When LuPO4 (I41/amd) at ambient pressure is measured, the band gap is 8.3 eV. GGA-PBEsol predicts that zircon-type lutetium orthophosphate (I4<sub>1</sub>/amd) (4 GPa) has a computed direct gap E<sub>g</sub>,dir of 6.170 eV.
r2SCAN meta-GGA gives Y2TeSeH2 (P-6m2) a hole conductivity effective mass (directional harmonic mean) of 0.237 m_e.
rVV10 gives Mo2S2SeTe (P3m1) a ΔE<sub>f</sub> of -0.44 eV atom⁻¹.
PET-OMAD-S (machine-learned potential) gives tetragonal germanium monophosphide (I4mm) an elastic constant C<sub>44</sub> of 30.94 GPa, a Poisson's ratio (Voigt–Reuss–Hill average) of 0.233, a polycrystalline longitudinal elastic wave velocity v<sub>l</sub> of 5.507 km/s, a polycrystalline transverse sound velocity of 3.250 km/s and an elastic Debye temperature θ<sub>D</sub> of 412.7 K.
r2SCAN meta-GGA predicts that HgMn<sub>3</sub>Te<sub>4</sub> (P1) has a computed VBM–CBM gap of 1.46 eV.
r2SCAN meta-GGA predicts that GaCuLa<sub>2</sub>Sb (P4/mmm) has an electronic density of states near the Fermi level (within about 0.2 eV) of 0.615 states/eV per atom.
In experiments on Ni2LaP2 (I4/mmm) at ambient pressure, the resistivity is 152 μΩ cm (polycrystal, 300 K, four-probe ac). GGA-PBEsol predicts that Ni<sub>2</sub>LaP<sub>2</sub> (I4/mmm) (5 GPa) has a phonon resistivity ρ<sub>ph</sub> perpendicular to c at room temperature of 24.43 μΩ·cm, a phonon-limited resistivity along the c axis at room temperature of 14.64 μΩ·cm, an electron-phonon interaction constant lambda of 0.304 and an average distance an electron travels between collisions at room temperature of 8.779 nm.
DD-RSH-CAM predicts that perovskite potassium trifluorozincate (Pm-3m) has a computed direct gap E<sub>g</sub>,dir of 12.27 eV.
r2SCAN meta-GGA predicts that ordered PbGe<sub>0.5</sub>Sn<sub>0.5</sub> (P3m1) ((0001) biaxial strain, ε = -1.6%) (remark: doubtful) has a total energy per atom referenced to zero strain of 4.334 meV atom⁻¹.
GGA-PBEsol predicts that InCuZnMgS<sub>4</sub> (I-4) (remark: doubtful) has a static dielectric constant of 9.7.
GGA-PBEsol gives magnesium carbodiimide (R-3m) (+1% [0001] uniaxial strain) (remark: without LO-TO splitting) a highest phonon wavenumber at q = 0 (without LO–TO splitting) of 2136 cm^-1.
r2SCAN meta-GGA predicts that AlGaNP (P3m1) (+1.5% [0001] uniaxial strain) has an average volume per atom of 15.6 Å3/atom.
Experiment gives Pd3Fe (Cu3Au type (L1_2), Pm-3m) at ambient pressure a saturation moment per atom of 0.975 μB. r2SCAN meta-GGA predicts that L12 Pd<sub>3</sub>Fe (10 GPa) has a magnetic moment of 1.10 μ_B/atom.
HSE06 hybrid DFT predicts that ordered PtS<sub>0.5</sub>SeTe<sub>0.5</sub> (P3m1) has a computed VBM–CBM gap of 0.37 eV.
DFT-LDA predicts that CuGaSeTe (I212121) has an average volume per atom of 23.7 Å3/atom.
DFT-LDA predicts that AlZnCuNi (P4mm) (remark: doubtful: it includes the strain energy of another functional's geometry) has a ΔE<sub>f</sub> of -0.33 eV atom⁻¹.
DSH predicts that K2Tl3InBr6 (C2) has a computed VBM–CBM gap of 4.12 eV.
vdW-DF3-opt2 gives AsSBr (P-1) a computed direct gap E<sub>g</sub>,dir of 1.573 eV.
DFT-LDA gives ordered In<sub>0.25</sub>Ga<sub>0.75</sub>P<sub>0.25</sub>Sb<sub>0.75</sub> (Cm) an electronic density of states near the Fermi level (within about 0.2 eV) of 0.383 states/eV per atom.
GGA-PBEsol predicts that Cd2SnO4 (Pbam) (+2.25% uniaxial strain along [001]) has a lowest zone-center optical phonon frequency (negative if imaginary) of 75.32 cm^-1, a mean κ<sub>lat</sub> (T = 300 K) of 5.286 W/mK and a mean κ<sub>lat</sub> of the monoisotopic crystal at room temperature of 5.327 W/mK.
r2SCAN meta-GGA gives ordered Hg<sub>0.25</sub>Mg<sub>0.75</sub>Se<sub>0.25</sub>Te<sub>0.75</sub> (P3m1) an average volume per atom of 32.3 Å3/atom.
HSE06 hybrid DFT gives ordered ZnS<sub>0.5</sub>Se<sub>0.5</sub> (I-42d) ((110) biaxial strain, ε = -1%) an out-of-plane strain ε<sub>⊥</sub> for the (110) orientation of 0.758 %.
PBE0 predicts that TiHf<sub>2</sub>SiC<sub>4</sub> (P3m1) (2 GPa) has a computed direct gap E<sub>g</sub>,dir of 2.472 eV.
HSE06 hybrid DFT predicts that SnNi<sub>2</sub>O<sub>4</sub> (Fd-3m) (in the Ni<sub>2</sub>GeO<sub>4</sub> lattice) has a lowest zone-center optical phonon frequency (negative if imaginary) of 138.8 cm^-1.